DFT results

Q: What does PET-MAD-S 1.6 (machine-learned potential) give for ordered Zr0.2Ti0.8N (I4/mmm)?
A: The isotropic shear modulus μ (Hill approximation) is 146.2 GPa, the VRH-averaged elastic modulus E is 364.9 GPa, the elastic stiffness constant C11 is 427.7 GPa, the elastic stiffness constant C12 is 205.0 GPa, the elastic stiffness constant C13 is 99.31 GPa and the elastic stiffness constant C33 is 511.9 GPa.

Q: What does DFT (PBE) give for the (11-20) surface plane of HfZrVN3 (hafnium zirconium vanadium nitride) (P3m1) (slab thickness = 6.3 Å) (remark: doubtful)?
A: The average nearest-neighbor distance is 2.044 Å, the film thickness t from the outermost nuclear positions is 4.702 Å and the shortest interatomic contact is 1.931 Å.

Task: estimate the PBE+D3(BJ) result for aluminum-site zinc (site 5 of 8) in ordered AlSe0.625S0.375 (P3m1) (site fraction 1/24) (remark: doubtful).
Answer: total spin magnetic moment of the cell 0.125 Bohr magnetons and maximum local spin moment 0.012 Bohr magnetons

Task: estimate the revPBE result for 2H-tungsten ditelluride (P6_3/mmc).
Answer: CBM effective mass 0.43 m₀

Task: estimate the DFT (LDA) result for BiSbTe3 (R3m) (remark: doubtful: the gap is so narrow that the bands may be crossed or inverted).
Answer: theoretical min. direct gap 0.043 eV

Task: estimate the HSE06@PBE result for a sheet of Si2GeP3 (remark: doubtful: the result may have an error that comes from the set-up or the analysis).
Answer: CBM depth below vacuum 3.69 eV

Q: What does DFT (PBEsol) give for bismuth-site cadmium in intermetallic Ag3Bi (Pm-3m) (site fraction 1/8) (remark: doubtful: it includes the strain energy of another functional's geometry)?
A: The energy of substitution is -0.67 eV.

Task: estimate the DFT (PBE) result for silicon-site gallium (site 3 of 3) in silica (SiO2) (C2) (site fraction 1/8).
Answer: total spin magnetic moment of the cell 1 Bohr magnetons and maximum local spin moment 0.159 Bohr magnetons

In experiments on CaSi (Cmcm), a = 4.59, b = 10.795, c = 3.91 Å (diffraction, on the paper's own axes).
Task: estimate the DFT (PBEsol) result for CrB-type calcium monosilicide.
Answer: lattice parameter along the a axis 4.479 Å, lattice constant b 10.66 Å and cell length c 3.866 Å

As measured, MnFeB2 (alloy, Pnma) has a saturation moment per atom of 0.6816 μB (magnetometry).
Q: What does DFT (PBEsol) give for MnFeB2 (manganese iron boride) (Pmc2_1)?
A: The magnetization M is 0.77 μB/atom.

Q: What does DFT (LDA) give for the (110) surface plane of zinc-blende titanium carbide (slab thickness = 6.7 Å)?
A: The CBM depth below vacuum is 3.74 eV.

Q: What does DFT (PBEsol) give for MgCd3O4 (P-43m)?
A: The formation energy referenced to the F-43m phases of CdO and MgO is 1.081 meV atom⁻¹.

Q: What does DFT (r2SCAN) give for tellurium-site iodine in ordered Sn0.5Ge0.5Se0.5Te0.5 (R3m) (site fraction 1/7) (remark: doubtful: it includes the strain energy of another functional's geometry)?
A: The energy of substitution is 0.66 eV.

Task: estimate the HSE06@PBE result for the (010) surface plane of RbInBr4 (rubidium indium bromide) (P2_1/c) (slab thickness = 3.6 Å).
Answer: ionization energy 7.18 eV

Q: What does DFT (PBEsol) give for the (010) surface plane of alumotantite (aluminum tantalate) (slab thickness = 16.9 Å)?
A: The ionization energy is 7.11 eV.

Task: estimate the SevenNet-l3i5+D3(BJ) (machine-learned potential) result for the (001) surface plane of β-beryllium oxide (slab thickness = 12.1 Å).
Answer: E_surf 2.11 J/m²

Q: What does r²SCAN+rVV10 give for oxygen-site chlorine (next to 2 Ta) in TaNbO5 (tantalum niobium oxide) (Pm) (site fraction 1/20)?
A: The energy of substitution is 3.35 eV.

Q: What does DFT (r2SCAN) give for the (110) surface plane of cubic magnesium stannide (slab thickness = 9.5 Å) (remark: doubtful: it includes the strain energy of another functional's geometry)?
A: The E_surf is 0.67 J/m².

Task: estimate the PBEsol+D3(BJ) result for a sheet of ordered InTe0.5Se0.5 (R3m) (2-layer-thick film) (remark: doubtful).
Answer: ionization energy 5.02 eV

Q: What does DFT (PBE) give for a (001) film of nickel germanide (NiGe) (≈9 Å thick, Ge → Al substitution at the outermost Ge sites) (remark: doubtful)?
A: The DOS near EF (about ±0.2 eV) is 0.460 states/eV per atom.

Q: What does DFT (LDA) give for the (100) surface plane of TiSiGe (C2/m) (slab thickness = 6.9 Å)?
A: The DOS near EF (about ±0.2 eV) is 0.494 states/eV per atom.

Task: estimate the DFT (PBE) result for InAl2GaO6 (R3) (remark: doubtful).
Answer: direction-averaged hole mass mh (harmonic mean) 1.706 m₀

Experimentally, Mo0.5W0.5S2 (R3m) has a band gap of 2.2 eV (nanostructure, 1 layer, 295 K, scanning tunnelling spectroscopy).
Q: What does DFT (r2SCAN) give for In substituting for Mo in WMoS4 (R3m) (1 in 4)?
A: The theoretical maximum gap around the Fermi energy is 0.587 eV and the theoretical energy gap between occupied and unoccupied states is 0.000 eV.

Task: estimate the DFT (r2SCAN) result for the (11-20) surface of TiSi3C4 (P3m1) (6.3 Å film).
Answer: CBM depth below vacuum 3.71 eV